Calculated properties

rhombohedral Cl3RbSr (R-3); PBEsol+D3 (remark: doubtful: it includes the strain energy of another functional's geometry); formation energy from the elements: -2.56 eV/atom
Pt<sub>5</sub>Ag (P4/mmm, no. 123); r2SCAN; density: 19.25 g/cm3; mean distance to the closest neighbouring atom: 2.780 Å; unit cell dimension a: 2.781 Å; c-axis lattice parameter: 12.08 Å; avg. NN distance at the Ag site (12 neighbors): 2.850 Å
Y3Pd3Zn2Cd (Amm2); PET-OMat-S (machine-learned potential); volume per atom: 20.6 Å^3/atom
Mg4SSe2Te (C222), +1.6% uniaxial strain along [001], other dimensions held; r2SCAN; electron effective mass m*: 0.23 m₀
WTiSi2C4 (P3m1), P3m1 order with 40% unlike pairs; HSE06; calculated E<sub>g</sub>: 0.00 eV
Ru<sub>5</sub>Ni<sub>2</sub>Ge<sub>4</sub> (P3m1, no. 156); r2SCAN; unit cell dimension a: 4.096 Å; c-axis lattice parameter: 10.51 Å; density: 9.925 g/cm3; mean distance to the closest neighbouring atom: 2.478 Å
HfTiZr<sub>4</sub>Si<sub>4</sub> (P4/m, no. 83), (001)-plane biaxial strain: -2%; r2SCAN; calculated E<sub>g</sub>: 0.00 eV
RbKP<sub>6</sub> (P4/nbm, no. 125); evGW@r2SCAN; calculated E<sub>g</sub>: 3.08 eV
SrCa<sub>3</sub>Po<sub>4</sub> (Pm-3m, no. 221), (110)-plane biaxial strain: +0.5%; PBEsol; reciprocal of the direction-averaged inverse hole effective mass: 0.232 m₀; median ħω of optical transitions: 4.137 eV; ΔE vs. the undeformed cell: 0.297 meV/atom; mean in-plane stress (negative in compression): 0.333 GPa
Co<sub>4</sub>Au (I4/m, no. 87), ferromagnetic (001) sheets with alternating magnetization; HISS; calculated E<sub>g</sub>: 0.00 eV
Mg2AlBiO6 (R3), +1.6% biaxial strain in the (0001) plane; HSE06; electron effective mass m*: 0.42 m₀
Ba<sub>2</sub>AgAuIn (Imm2, no. 44); r2SCAN; volume per atom: 31.1 Å^3/atom
SnBi<sub>2</sub>PbO<sub>6</sub> (R3, no. 146); evGW0@r2SCAN; calculated E<sub>g</sub>: 3.02 eV
Nb<sub>2</sub>Se<sub>5</sub> (C2/m, no. 12); PBEsol; calculated E<sub>g</sub>: 0.00 eV
tetragonal SZO; GLLB-SC; electron effective mass m*: 0.76 m₀
Sc2IrCoGa4 (Amm2), +1% biaxial strain in the (001) plane; SevenNet-0 (machine-learned potential); ΔE vs. the undeformed cell: 1.649 meV/atom; mean in-plane stress (negative in compression): 1.599 GPa
LaCu<sub>7</sub>O<sub>12</sub> (Im-3, no. 204); MACE-MPA-0 (machine-learned potential); formation energy from the elements: -1.01 eV/atom
CsHgCoH<sub>6</sub> (P312, no. 149), P = 3 GPa; vdW-DF3-opt1; electron effective mass m*: 0.98 m₀
Ge<sub>6</sub>SSe<sub>4</sub>Te (P3m1, no. 156); PET-OMat-S (machine-learned potential) (remark: without LO-TO splitting); highest-frequency Γ mode without LO–TO splitting: 246 cm-1
MgGa<sub>2</sub>SSe<sub>3</sub> (P1, no. 1), ε_[001] = +2%, uniaxial; HSE06; average transverse strain: -0.607 %
KMn2S2 (I4/mmm); LDA (remark: doubtful: the result may owe much to the strain of another method's geometry); magnetic moment: 0.76 μ_B/atom
chalcopyrite CuAlSe2 (I-42d), -1.5% biaxial strain in the (100) plane; PBEsol; volume per atom: 21.2 Å^3/atom; vs measured: unstrained CuAlSe2 (I-42d): volume 21.54 Å³/atom (diffraction)
TaMoN2 (Pmma); PBEsol; bulk modulus B<sub>0</sub>: 367 GPa
CoGa2SSe3 (P1); r2SCAN (remark: not the ground state); reciprocal of the direction-averaged inverse hole effective mass: 0.385 m₀; largest atomic spin magnetic moment: 2.407 μB
gold trichloride (P2<sub>1</sub>/c, no. 14), -1.5% strain along the [100] axis, no transverse cell relaxation; rev-vdW-DF2; calculated E<sub>g</sub>: 1.00 eV
Fe<sub>3</sub>CoPtNi<sub>7</sub> (Pmmm, no. 47), (001)-plane biaxial strain: -1%; EAM (force field); volume per atom: 11.2 Å^3/atom
Cr<sub>3</sub>Mo<sub>3</sub>Si<sub>2</sub> (R-3, no. 148), ε_[1-100] = +1%, uniaxial; r2SCAN; unit cell dimension a: 6.706 Å; c-axis lattice parameter: 16.18 Å; density: 7.953 g/cm3; mean distance to the closest neighbouring atom: 2.365 Å; smallest first-neighbour distance of molybdenum: 2.371 Å; distance from Mo to its farthest first-shell neighbor: 2.945 Å
Ni<sub>6</sub>In (R-3, no. 148); r2SCAN; volume per atom: 12.0 Å^3/atom
In<sub>2</sub>AlN<sub>3</sub> (P3m1, no. 156), ε_[0001] = +1.5%, uniaxial; PET-MAD-S 1.6 (machine-learned potential); volume per atom: 13.9 Å^3/atom
In<sub>2</sub>Pt (I4/mcm, no. 140); PBEsol; volume per atom: 20.0 Å^3/atom; vs measured: In2Pt (Fm-3m): volume 21.37 Å³/atom (diffraction)
Ba3Ge2Si2 (Immm), +2.25% biaxial strain in the (001) plane; BLYP; mean density of states in a window of roughly ±0.2 eV centred on E<sub>F</sub>: 0.563 states/eV per atom
tungsten telluride (P-6m2, no. 187), (0001)-plane biaxial strain: -1%; rev-vdW-DF2; reciprocal of the direction-averaged inverse hole effective mass: 0.664 m₀; ΔE vs. the undeformed cell: 2.480 meV/atom; mean in-plane stress (negative in compression): -1.516 GPa